With PBEsol, we obtain for rock-salt NaCl (remark: without LO-TO splitting) a top optical phonon of 167 cm-1. When NaCl (Fm-3m) is measured, the highest zone-centre phonon is 164 cm⁻¹ (film, far-infrared transmission).

Calculations on CoPtNi2Si4 (Pm, #6) with r2SCAN yield a volume of 12.6 Å³/atom.

With PBEsol, we obtain for Fe5RhPd2 (I4/mmm, #139) a density of 9.692 g/cm³, a mean distance to the nearest neighbour of 2.601 Å, a lattice constant a of 5.334 Å, a lattice constant c of 7.166 Å and a mean distance from the Pd site to its 12 nearest neighbours of 2.623 Å.

With revTPSS, we obtain for TiRhCu2 (I4/mmm, #139) (remark: doubtful: it includes the strain energy of another functional's geometry) an energy of formation of -0.38 eV/atom.

Calculations on Ga2PSb (P3m1, #156) (ordered P3m1 structure with 50% unlike-atom pairs) with r²SCAN+D3(BJ) yield a theoretical band gap of 0.00 eV.

With PBEsol, we obtain for Ti5Zn3 (Cmmm, #65) (fixed Ti5Al3 cell) a density of states within about 0.2 eV of the Fermi level of 1.227 states/eV per atom.

With r2SCAN, we obtain for Pb3Nb2O8 (R-3m, #166) a hole mass (harmonic mean over directions) of 0.922 m_e.

Calculations on GaAl5P4As2 (Cm, #8) with rSCAN yield a hole mass (harmonic mean over directions) of 0.379 m_e.

With BEEF-vdW, we obtain for VCrPt6 (P4/mmm) (-0.75% biaxial strain in the (001) plane) a density of states within about 0.2 eV of the Fermi level of 1.014 states/eV per atom, a spin polarisation near the Fermi level of 51.54 %, a largest spin moment on one atom of 3.154 μB, an energy relative to the unstrained cell of 1.688 meV/atom and a mean in-plane stress, positive in tension of -2.335 GPa.

Calculations on Ag2CdSiSe2Te2 (Pm, #6) with HSE06 yield a volume of 28.7 Å³/atom.

Calculations on BiNO2F6 (Cmmm, #65) with LDA (remark: doubtful: it relaxed to a cell whose proportions differ from the given one's by over 8%) yield an energy of formation of -1.50 eV/atom.

With PBEsol+U, we obtain for V2MoO8 (Cmm2) (+1.5% uniaxial strain along [100]) a mean electron mass of 0.87 m_e.